DFT results

- MgSiO3, (100)-oriented film, ca. 10 Å thick, in the ordered crystal's own setting, outermost Si sites occupied by Sn: vdW-DF2 CBM depth below vacuum 4.37 eV
- ordered Mg0.5Cd0.5S (R3m), (11-20) facet, film thickness 8.1 Å: r2SCAN CBM depth below vacuum 3.63 eV
- PbS, neutral S vacancy in a sheet, 36-atom cell: HSEsol (remark: doubtful) CBM depth below vacuum 2.66 eV
- InGaSbAs (R3m), (11-20) facet, film thickness 4.3 Å: LDA CBM depth below vacuum 4.02 eV
- MgPbO2 (P4mm), sheet, 2 layers: PBE+D3(BJ) (remark: doubtful) CBM depth below vacuum 2.08 eV
- Zr2Se3S3 (Pm), sheet, 1 layer: PBE+D3(BJ) (remark: doubtful) CBM depth below vacuum 4.74 eV
- GeBi2Se2Te2 (R3m), ultrathin sheet, 1-layer slab: PBE (remark: doubtful) CBM depth below vacuum 5.46 eV
- Ga2AlAs3 (Imm2), (010) surface, 18.1 Å film: HSE06@PBE CBM depth below vacuum 3.98 eV
- zincblende GaP, (110) facet, film thickness 9.7 Å: PBE CBM depth below vacuum 4.28 eV; vs experiment: electron affinity = 3.45 eV (single crystal, (110) face, cleaved surface, approximate preliminary value, photoemission)
- MnBi2Te4 (R-3m), ultrathin sheet, 1-layer slab: LDA CBM depth below vacuum 4.21 eV
- ordered Ga0.2Al0.8P (Imm2), (100) facet, film thickness 7.7 Å: LDA CBM depth below vacuum 4.50 eV
- SnGeH, sheet: LDA CBM depth below vacuum 4.19 eV
- KAlMo2O8 (P-3m1), (10-10) facet, film thickness 4.9 Å: HSE06@PBE CBM depth below vacuum 5.45 eV
- antifluorite Mg2Sn (Fm-3m), (111) facet, film thickness 3.9 Å: PBEsol CBM depth below vacuum 3.33 eV
- PbFI, Bi substituting for Pb (Bi(Pb)) in a sheet, +1.5% in-plane biaxial strain, 1 in 8 substituted: PW91 (remark: doubtful) CBM depth below vacuum 4.58 eV
- cerussite (PbCO3) (Pnma), (010) surface, 7.7 Å film: HSE06@PBE CBM depth below vacuum 2.81 eV
- ordered Ge0.5Si0.5O2 (Cmmm), (010) facet, film thickness 9.2 Å: PBE+D3 CBM depth below vacuum 5.45 eV
- α-cristobalite SiO2, (001) facet, film thickness 5.3 Å: LDA CBM depth below vacuum 4.65 eV; vs experiment: SiO2 (phase not stated): electron affinity = 0.9 eV
- rocksalt RbCl (Fm-3m), (001) facet, film thickness 9.8 Å: PBEsol CBM depth below vacuum 1.25 eV; vs experiment: RbCl (Fm-3m): electron affinity = 0.5 eV (film, photoelectric yield with synchrotron radiation)
- trigonal Li2ZrF6, (10-10) facet, film thickness 8.6 Å: PBEsol CBM depth below vacuum 1.97 eV
- WTeSe (C2/m), ultrathin sheet, 2 layers thick: PBE+D3(BJ) CBM depth below vacuum 3.63 eV
- InNbO4 (P2/c), (001) surface, 5.1 Å film: HSE03 CBM depth below vacuum 3.96 eV
- chalcopyrite AgInSe2, (110) facet, film thickness 4.3 Å: r2SCAN CBM depth below vacuum 3.89 eV
- CuPt-ordered In0.5Ga0.5P, (11-20) facet, film thickness 8.0 Å: HSE06@PBE CBM depth below vacuum 3.74 eV
- Si (C2/m), (110) surface, 10.2 Å film, hydrogen-capped: LDA CBM depth below vacuum 3.45 eV
- rocksalt MgSe, (001) facet, film thickness 16.3 Å: HSE06@PBE CBM depth below vacuum 3.04 eV
- Pb3SeTe2 (P-3m1), (10-10) facet, film thickness 11.8 Å: LDA CBM depth below vacuum 4.43 eV
- monoclinic HfO2 (P21/c), (001) facet, film thickness 5.3 Å: LDA CBM depth below vacuum 3.47 eV; vs experiment: HfO2 (phase not stated): electron affinity = 2.7 eV
- Al2CS (R3m), (11-20) facet, film thickness 6.9 Å: r2SCAN+D3(BJ) CBM depth below vacuum 3.56 eV
- Y3C2I (P-3m1), (11-20) facet, film thickness 3.7 Å: PBE CBM depth below vacuum 1.97 eV
- AgBiPCl, ultrathin sheet, with +1% equibiaxial strain applied in the sheet plane: WC (remark: doubtful) CBM depth below vacuum 3.96 eV
- MoWS4 (Cm), sheet, 2 layers: HSE06@PBE (remark: doubtful) CBM depth below vacuum 3.69 eV